DFT results

Within DFT-PBEsol, antifluorite dipotassium monosulfide is found to have a theoretical E_gap of 2.34 eV. Experiment gives SiO2 (P43212) a = 4.978, c = 6.948 Å (single crystal, single-crystal X-ray diffraction). low cristobalite (silicon(IV) oxide) was studied in DFT-PBEsol, where its unit cell dimension a equals 5.047 Å and its c lattice constant equals 7.037 Å. Within PET-MAD-S 1.6 (machine-learned potential), indium gallium nitride (In3GaN4) in Pm is found to have a volume of 14.4 A^3/atom. When Ca (Fm-3m) is measured, the volume is 43.63 Å³/atom (299 K, diffraction). hexagonal close-packed calcium metal was studied in DFT-PBEsol, where its volume equals 40.7 A^3/atom. Within DFT-PBEsol, neutral antisite Al on the As sublattice (next to 2 Al and 2 In) in Al2InAs2Sb in Imm2 (30-atom supercell) is found to have a theoretical largest gap near EF of 0.488 eV and a theoretical HOMO-LUMO energy gap ΔEHL of 0.000 eV. nickel copper silver telluride (Ni4CuAgTe8) in F-43m was studied in LAK, where its electronic DOS in a window of about ±0.4 eV centered on the Fermi energy equals 0.580 states/eV per atom. Within LAK, a sheet of 1T-HfS2 in P-3m1 (1 layer) is found to have a CBM depth below vacuum of 5.01 eV. Within PET-OMAD-S (machine-learned potential), a (001)-oriented surface of B20 cobalt monogermanide (film thickness 11.6 Å) is found to have a surface energy γ of 1.49 J/m^2. In experiments on WMoS4 (alloy, P63/mmc), the band gap is 2.2 eV (1 layer, 300 K, scanning tunnelling spectroscopy). Within optB88-vdW, a sheet of WMoS4 in Pm (1 layer) is found to have a theoretical E_gap of 1.68 eV. Within DFT-PBE, a (010)-oriented surface of tantalum boride (Ta3B4) in Immm (film thickness 6.5 Å) (remark: doubtful: it includes the strain energy of another functional's geometry) is found to have a surface energy γ of 3.70 J/m^2. Within revPBE, a thin (11-20)-oriented layer of cadmium mercury sulfide (CdHgS2) (~8 Å thick, outermost S replaced by Se) is found to have a VBM depth below vacuum of 5.61 eV. The neutral N vacancy in Ge2N2O in Cmc21 (30-atom supercell) was studied in DFT-PBEsol, where its mean radial displacement of the defect's first coordination shell (positive outward) equals -0.107 Å and its maximum displacement of a host atom from its unrelaxed position equals 0.288 Å. Within DFT (LDA), Ag replacing Cu (site 1 of 3) in AuCuSn2 intermetallic in P312 (doped with 16.7% silver) is found to have an electronic DOS in a window of about ±0.4 eV centered on the Fermi energy of 0.359 states/eV per atom. SiSSe in P3m1 was studied in MS2, where its theoretical largest gap near EF equals 1.045 eV and its theoretical HOMO-LUMO energy gap ΔEHL equals 1.045 eV. Within HSE06@PBE, S replacing Se (next to 1 Bi and 2 Sb) in a sheet of BiSbSe2Te (1 out of 8) (remark: doubtful) is found to have a VBM depth below vacuum of 5.76 eV. Hf2N2O in I4/mmm was studied in WC, where its theoretical minimum direct band gap equals 2.105 eV.